When Sr4HgMn2O9 (P321) is calculated with r²SCAN+U, the bulk modulus K is 110 GPa.
We ran DFT (r2SCAN) on Be2 Ni3 Si4 (Imm2) and found that its bulk modulus K is 162 GPa.
We ran r²SCAN+rVV10 on As1 Na2 Pr1 S3 Se1 (P21) and found that its bulk modulus K is 31 GPa.
When As1 Pa2 Sb1 (R-3m) is calculated with r²SCAN+rVV10, the bulk modulus K is 110 GPa.
We ran DFT (r2SCAN) on anti-bixbyite magnesium phosphide and found that its bulk modulus K is 62 GPa.
When ZnGa2SnN4 (Pc) is calculated with DFT (r2SCAN), the bulk modulus K is 174 GPa.
When As1 P3 Sn4 (R-3) is calculated with r²SCAN+rVV10, the bulk modulus K is 22 GPa.
When As1 In1 Pt1 (F-43m) is calculated with r²SCAN+rVV10, the bulk modulus K is 123 GPa.
We ran DFT (r2SCAN) on macedonite (PTO) and found that its bulk modulus K is 73 GPa. When PbTiO3 (P4mm) is measured, the bulk modulus is 85.7 GPa (tetragonal perovskite, X-ray diffraction).
When C40 vanadium disilicide (P6422) is calculated with DFT (PBEsol), the bulk modulus K is 188 GPa. As measured, it has a bulk modulus of 167.2 GPa (single crystal, Hill average of measured single-crystal elastic constants).
We ran r²SCAN+U on CoO2 (cobalt dioxide) (C2/m) and found that its bulk modulus K is 130 GPa.
We ran DFT (PBEsol) on Co3Be3SiB2 (P-62m) and found that its bulk modulus K is 222 GPa.
We ran DFT (r2SCAN) on Sc4Zr5 (P6/mmm) and found that its bulk modulus K is 78 GPa.
We ran r²SCAN+rVV10 on Au1 Ga1 K2 (R3m) and found that its bulk modulus K is 13 GPa.
We ran DFT (r2SCAN) on MgIr2Se4 (Fd-3m) and found that its bulk modulus K is 96 GPa.
We ran DFT (r2SCAN) on Sn3As4 (R-3) and found that its bulk modulus K is 74 GPa.